rev-vdW-DF2 gives gamma-ZnCl$_2$ (remark: has imaginary modes) a volume of 24 Å³/atom. Experimentally, ZnCl2 (P21/c) has a volume of 25.10 Å³/atom (diffraction).

rev-vdW-DF2 predicts that D023 HfAl$_3$ has a volume of 17 Å³/atom.

rev-vdW-DF2 gives Ni31Si12 (P321) a volume of 11 Å³/atom. Experiment gives it a volume of 11.01 Å³/atom (diffraction).

rev-vdW-DF2 predicts that cubic Co$_3$O$_4$ (remark: open d shells are described poorly without a U) has a volume of 9 Å³/atom. When it is measured, the volume is 9.37 Å³/atom (diffraction).

rev-vdW-DF2 gives Mo$_3$B$_2$ (P4/mbm) a volume of 11 Å³/atom.

rev-vdW-DF2 predicts that WC-type RuB has a volume of 10 Å³/atom.

rev-vdW-DF2 predicts that Nb5B6 (Cmmm) has a volume of 11 Å³/atom.

rev-vdW-DF2 gives VF$_3$ (R$\bar{3}$c) (remark: open d shells are described poorly without a U) a volume of 12 Å³/atom. In the lab, it shows a volume of 12.95 Å³/atom (diffraction).

rev-vdW-DF2 gives Ti$_4$P$_3$ (I$\bar{4}$3d) a volume of 14 Å³/atom. In the lab, it shows a volume of 14.65 Å³/atom (diffraction).

rev-vdW-DF2 predicts that D022 Al$_3$Ti has a volume of 16 Å³/atom.

rev-vdW-DF2 predicts that Ta$_2$O$_5$ (C2/m) (remark: has imaginary modes) has a volume of 14 Å³/atom. In the lab, Ta2O5 (Pmmm) shows a volume of 12.73 Å³/atom (diffraction).

rev-vdW-DF2 gives Co$_5$B$_{16}$ (Pmma) a volume of 7 Å³/atom.

rev-vdW-DF2 predicts that HfCl4 (P2/c) (remark: has imaginary modes) has a volume of 28 Å³/atom. When it is measured, the volume is 27.35 Å³/atom (diffraction).